When C14 TiCr2 in P63/mmc is calculated with OFR2, the net magnetization is 0.00 Bohr magnetons per atom.
When Mg<sub>7</sub>Si<sub>4</sub>O<sub>14</sub>(OH)<sub>2</sub> in C2 is calculated with AM05, the atomic volume is 9.4 Å³ per atom. In the lab, Mg7Si4O14(OH)2 (Pmma) shows a volume of 9.28 Å³/atom (diffraction).
We ran LDA on Bi2I4O13 in P212121 and found that its a is 5.515 Å, its lattice parameter b is 12.139 Å and its c-axis length is 16.511 Å. In the lab, Bi2I4O13 (P212121) shows a = 5.683, b = 12.394, c = 16.849 Å (163 K, diffraction, on the paper's own axes).
When TbInO3 in P63cm is calculated with BEEF-vdW, the atomic volume is 14.7 Å³ per atom. As measured, TbInO3 (P63cm) has a volume of 14.14 Å³/atom (273 K, diffraction).
We ran r2SCAN+D3 on alpha-Fe<sub>2</sub>SiO<sub>4</sub> (remark: D3 may have made this false) and found that its a is 10.349 Å, its lattice parameter b is 6.074 Å and its c-axis length is 4.841 Å. In experiments on Fe2SiO4 (Pnma), a = 10.471, b = 6.086, c = 4.818 Å (293 K, diffraction, on the paper's own axes).
We ran B3LYP on Ni<sub>2</sub>SiO<sub>4</sub> in Fd-3m and found that its calculated smallest direct gap is 4.76 eV.
When LaCoGe<sub>3</sub> in I4mm is calculated with HSEsol, the ΔH<sub>f</sub> is -0.56 eV/atom.
We ran PBE+D3 on Cu<sub>3</sub>CdTi<sub>4</sub>O<sub>12</sub> in Im-3 and found that its atomic volume is 10.1 Å³ per atom. When it is measured, the volume is 10.09 Å³/atom (diffraction).
We ran revPBE on ReCl<sub>3</sub> in R-3m (remark: it relaxed far from the starting structure) and found that its atomic volume is 39.6 Å³ per atom. In the lab, it shows a volume of 26.13 Å³/atom (diffraction).
When Cs<sub>2</sub>ZnSn<sub>3</sub>Se<sub>8</sub> in P2<sub>1</sub>2<sub>1</sub>2<sub>1</sub> (using the r2SCAN-rVV10 relaxed structure) is calculated with GLLB-SC, the calculated smallest direct gap is 2.33 eV. Measurements on Cs2ZnSn3Se8 (P212121) find a band gap of 2.12 eV (orthorhombic).
When cubic Laves phase LuAl2 in Fd-3m is calculated with r²SCAN, the atomic volume is 19.0 Å³ per atom.
We ran r2SCAN+rVV10 on tistarite (Ti<sub>2</sub>O<sub>3</sub>) and found that its net magnetization is 0.00 Bohr magnetons per atom.